DFT (LDA) gives TaSe2 in P63/mmc (on the lattice of TaS2) (remark: without LO-TO splitting) a top zone-centre optical mode of 319 1/cm.

PBE+D3(BJ) gives trigonal GaInAs2 in P3m1 (remark: without LO-TO splitting) a top zone-centre optical mode of 243 1/cm.

revTPSS predicts that cubic BaF2 in Fm-3m (remark: without LO-TO splitting) has a top zone-centre optical mode of 243 1/cm. In experiments on it, the highest zone-centre phonon is 240.9 cm⁻¹ (fluorite, single crystal, 300 K, Raman spectroscopy).

SevenNet-0 (machine-learned potential) gives trigonal NbW2C3 in P-3m1 (remark: doubtful: it relaxed to a cell whose proportions differ from the given one's by over 8%; without LO-TO splitting) a top zone-centre optical mode of 587 1/cm.

MACE-MPA-0 (machine-learned potential) gives tetragonal W3Hf2N5 in I4/mmm (remark: without LO-TO splitting) a top zone-centre optical mode of 558 1/cm.

DFT (LDA) gives rutile SnO2 (remark: without LO-TO splitting) a top zone-centre optical mode of 744 1/cm. As measured, SnO2 (P42/mnm) has a highest zone-centre phonon of 776 cm⁻¹ (rutile, single crystal, B2g, Raman).

DFT-PBEsol gives dolomite (MgCaC2O6) (-1.2% biaxial strain in the (0001) plane) (remark: without LO-TO splitting) a top zone-centre optical mode of 1450 1/cm. Experimentally, unstrained MgCaC2O6 (R-3) has a highest zone-centre phonon of 1441 cm⁻¹ (295 K, Raman).

DFT-PBE gives tetragonal Ni3Ru3Sc2C2 in P-4m2 (remark: without LO-TO splitting) a top zone-centre optical mode of 633 1/cm.

r2SCAN+rVV10 predicts that trigonal PtSeTe in P3m1 (at 1.5 GPa) (remark: without LO-TO splitting) has a top zone-centre optical mode of 195 1/cm.

PET-OMat-S (machine-learned potential) predicts that AlB2-type MgB2 in P6/mmm (remark: without LO-TO splitting) has a top zone-centre optical mode of 687 1/cm.

PBE+D3(BJ) predicts that monoclinic Bi2Sb2Se3Te3 in Cm (at 3 GPa) (remark: without LO-TO splitting) has a top zone-centre optical mode of 181 1/cm.

DFT-PBE predicts that delafossite InCuO2 in R-3m (+0.75% biaxial strain in the (11-20) plane) (remark: without LO-TO splitting) has a top zone-centre optical mode of 609 1/cm. Measurements on unstrained InCuO2 (3-layer polytype, R-3m) find a highest zone-centre phonon of 678 cm⁻¹ (powder, Raman).

DFT-PBEsol gives tetragonal ZnSc2Si in P4/mmm (remark: without LO-TO splitting) a top zone-centre optical mode of 278 1/cm.

DFT-PBE gives CsBiF6 in R-3 (-1% biaxial strain in the (0001) plane) (remark: without LO-TO splitting) a top zone-centre optical mode of 513 1/cm.

DFT-PBE predicts that Ca3P4 in Fdd2 (remark: without LO-TO splitting) has a top zone-centre optical mode of 400 1/cm.

PET-OMat-S (machine-learned potential) gives orthorhombic P2WO8 in Pnnm (remark: without LO-TO splitting) a top zone-centre optical mode of 1273 1/cm.

SevenNet-0+D3(BJ) (machine-learned potential) gives γ-InSe in R3m (-1% uniaxial strain along [0001]) (remark: without LO-TO splitting) a top zone-centre optical mode of 235 1/cm. In experiments on unstrained InSe (gamma (layered), R3m), the highest zone-centre phonon is 227 cm⁻¹ (Raman).

PET-OMat-S (machine-learned potential) gives akimotoite (MgSiO3) in R-3 (-2% uniaxial strain along [0001]) (remark: without LO-TO splitting) a top zone-centre optical mode of 776 1/cm. Measurements on unstrained MgSiO3 (R-3) find a highest zone-centre phonon of 802 cm⁻¹ (powder, 293 K, Raman spectroscopy).

DFT (LDA) gives ZnGeN2 in P3m1 (remark: without LO-TO splitting) a top zone-centre optical mode of 787 1/cm. In experiments on ZnGeN2 (Pna21), the highest zone-centre phonon is 785.9 cm⁻¹ (single crystal, polarized micro-Raman).

PET-OMAD-S (machine-learned potential) predicts that Hg2Mg2SeSTe2 in Pmm2 (remark: without LO-TO splitting) has a top zone-centre optical mode of 338 1/cm.

SevenNet-0 (machine-learned potential) predicts that tetragonal Ti2CN in P4/mmm (at 4 GPa) (remark: without LO-TO splitting) has a top zone-centre optical mode of 550 1/cm.

DFT (r2SCAN) gives hexagonal SiO2 in P6522 (+1.5% uniaxial strain along [0001]) (remark: without LO-TO splitting) a top zone-centre optical mode of 1258 1/cm. Experiment gives unstrained SiO2 (rutile (stishovite), P42/mnm) a highest zone-centre phonon of 967 cm⁻¹ (Raman scattering).

PET-OMat-S (machine-learned potential) gives trigonal TiC in P3m1 (remark: without LO-TO splitting) a top zone-centre optical mode of 1020 1/cm.

SevenNet-l3i5 (machine-learned potential) gives orthorhombic Ru2BiKO6 in Imm2 (remark: without LO-TO splitting) a top zone-centre optical mode of 608 1/cm.

rev-vdW-DF2 predicts that hexagonal close-packed Ru (+2.25% biaxial strain in the (0001) plane, other dimensions held) (remark: without LO-TO splitting) has a top zone-centre optical mode of 246 1/cm.

SevenNet-l3i5 (machine-learned potential) gives rhombohedral MnCdO2 in R-3m (remark: without LO-TO splitting) a top zone-centre optical mode of 411 1/cm.

DFT (LDA) predicts that trigonal Si3Ge2Sn in P3m1 (+1.2% biaxial strain in the (0001) plane) (remark: without LO-TO splitting) has a top zone-centre optical mode of 443 1/cm.

DFT (LDA) predicts that α-Zr (remark: without LO-TO splitting) has a top zone-centre optical mode of 169 1/cm.

PET-OMAD-S+D3(BJ) (machine-learned potential) predicts that monoclinic Ga2In3ScP6 in Cm (remark: without LO-TO splitting) has a top zone-centre optical mode of 386 1/cm.

CHGNet 0.3.0+D3(BJ) (machine-learned potential) predicts that InGaP2 in P3m1 (remark: without LO-TO splitting) has a top zone-centre optical mode of 308 1/cm. Experiment gives InGaP2 (alloy, F-43m) a highest zone-centre phonon of 372 cm⁻¹ (infrared transmission).

SevenNet-0 (machine-learned potential) gives rhombohedral SnPtBi2O6 in R-3 (remark: without LO-TO splitting) a top zone-centre optical mode of 494 1/cm.

DFT (r2SCAN) predicts that cubic AlSb in F-43m (remark: without LO-TO splitting) has a top zone-centre optical mode of 315 1/cm. When it is measured, the highest zone-centre phonon is 319 cm⁻¹ (infrared reststrahlen reflectivity).